hexagonal GaInO₃, P = 6 GPa by PBEsol -> length of lattice vector a 3.297 angstrom, cell length c 11.93 angstrom, mass density 6.875 g cm⁻³, average nearest-neighbor distance 1.972 angstrom, minimum first-shell coordination distance d_min of Ga 1.903 angstrom, first-shell Ga bond distance (max.) 1.940 angstrom; vs experiment: GaInO3 (P63/mmc) at ambient pressure: a = 3.31, c = 12.039 Å (database record of J. Inorg. Nucl. Chem. 30)